Calculated properties

## Sr5Co2MoO10 in I4/mmm
PBE+U results
volume: 14.3 Å³/atom

## Pb3C2Ge in P3m1
MACE-MPA-0 (machine-learned potential) results
volume: 22.6 Å³/atom

## BiVSe4 in Cmcm
DFT (LDA) results
volume: 27.7 Å³/atom

## RuPt in P-6m2
DFT (PBEsol) results
volume: 14.2 Å³/atom

## BaSrZr2O6 in P4/mmm
PET-OMat-S (machine-learned potential) results
volume: 14.9 Å³/atom

## AgPb3 in I4/mmm, +0.75% biaxial strain in the (100) plane
EAM (force field) results
volume: 26.8 Å³/atom

## Sr2TiMnO6 in P4/mmm, P4/mmm order with 33% unlike pairs
DFT (LDA) results
volume: 11.0 Å³/atom

## PbSrTi2O6 in P4/mmm, at 10 GPa
DFT (r2SCAN) results
volume: 11.6 Å³/atom

## AuGaO2 in R-3m
DFT (PBEsol) results
volume: 12.0 Å³/atom

## PtNi2Al3 in Fmm2
DFT (r2SCAN) results
volume: 13.3 Å³/atom

## LaAuCdCu in F-43m, at 6 GPa
SevenNet-l3i5 (machine-learned potential) results
volume: 20.6 Å³/atom

## AlB5As6 in Amm2
GFN1-xTB (tight binding) results
volume: 17.5 Å³/atom

## wurtzite gallium phosphide
DFT (r2SCAN) results
volume: 20.2 Å³/atom
measured: GaP (F-43m): volume = 20.24 Å³/atom (diffraction)

## Au4NF in P-43m, at 2.5 GPa
PBE+D3 results
volume: 18.5 Å³/atom

## ordered Ga0.75Al0.25N in Cm, +1% biaxial strain in the (001) plane
DFT (PBE) results
volume: 11.6 Å³/atom

## NbW3Se8 in Imm2, +1% biaxial strain in the (010) plane
PBE+D3(BJ) results
volume: 20.4 Å³/atom

## bismuth monoiodide (BiI) in Fm-3m
r2SCAN+D3(BJ) results
volume: 37.1 Å³/atom
measured: BiI (C2/m): volume = 39.78 Å³/atom (diffraction)

## carbon dioxide (CO2) in P6_222
SevenNet-l3i5+D3(BJ) (machine-learned potential) results
volume: 8.3 Å³/atom
measured: CO2 (Pa-3): volume = 14.82 Å³/atom (150 K, diffraction)

## Y2In in P6_3/mmc
vdW-DF-cx results
volume: 27.4 Å³/atom
measured: volume = 28.26 Å³/atom (diffraction)

## ordered InSe0.25S0.75 in P-3m1, +1% biaxial strain in the (0001) plane
PET-OMAD-S+D3(BJ) (machine-learned potential) results
volume: 25.7 Å³/atom

## 2H-copper gallium oxide, -0.5% biaxial strain in the (0001) plane
PET-OMAD-S (machine-learned potential) results
volume: 10.8 Å³/atom
measured: unstrained CuGaO2 (R-3m): volume = 11.32 Å³/atom (diffraction)

## SrNb2C2 in P2/m, +2% biaxial strain in the (010) plane
SevenNet-l3i5 (machine-learned potential) results
volume: 18.4 Å³/atom

## Sn2AsI in Pmc2_1, -2.4% uniaxial strain along [001]
rev-vdW-DF2 results
volume: 31.2 Å³/atom

## CaHfAg2Sn4 in P4/mmm, -1.5% uniaxial strain along [110]
DFT (PBEsol) results
volume: 21.8 Å³/atom